PBEsol+D3(BJ) predicts that Li4SrN2 [I4_1/amd] (-0.5% biaxial strain in the (001) plane) has a hole mass (harmonic mean over directions) of 4.059 m_e. MACE-MPA-0 (machine-learned potential) gives Sr2TiFeO6 [Fm-3m] (on the lattice of Sr2RuFeO6) a shear modulus (Hill average) of 65.27 GPa, a Young's modulus (Hill average) of 168.1 GPa, an elastic constant C11 of 200.7 GPa, an elastic constant C12 of 97.61 GPa, an elastic constant C44 of 76.41 GPa and a Poisson's ratio (Hill average) of 0.288. PBE+D3(BJ) gives MoVS3Se [P3m1] (-3.6% biaxial strain in the (0001) plane) a volume of 16 Å³/atom. WC gives TiNbN2 [P4/mmm] a density of states within about 0.2 eV of the Fermi level of 0.461 states/eV per atom and a mean Fermi velocity of 7.916 10⁵ m/s. GGA-PBEsol predicts that Zr3SnO8 [Pm-3m] has an energy of formation of -3.0 eV/atom. PW91 predicts that pyrite-type PdSb2 (remark: doubtful: it includes the strain energy of another functional's geometry) has an energy of formation of -0.3 eV/atom. MACE-MPA-0 (machine-learned potential) gives AlIn5PAs5 [Pm] a volume of 28 Å³/atom. GGA-PBEsol predicts that Sc3AlO6 [Cm] has a calculated band gap of 3.7 eV. TPSS predicts that Pd has a volume of 15 Å³/atom. Measurements on Pd (Fm-3m) find a volume of 14.75 Å³/atom (diffraction). AM05 gives TaPtSe4 [P2/m] a calculated band gap of 0.0 eV. MACE-MPA-0 (machine-learned potential) predicts that InGa2AlO6 [Cm] (+1% uniaxial strain along [001]) has an energy relative to the unstrained cell of 0.765 meV/atom and a uniaxial stress, positive in tension of 2.123 GPa. GGA-PBEsol predicts that rutile GeO2 (-2% biaxial strain in the (001) plane) has a calculated smallest direct gap of 1.656 eV. As measured, unstrained GeO2 (rutile, P42/mnm) has an optical gap of 5.35 eV (direct-allowed transition).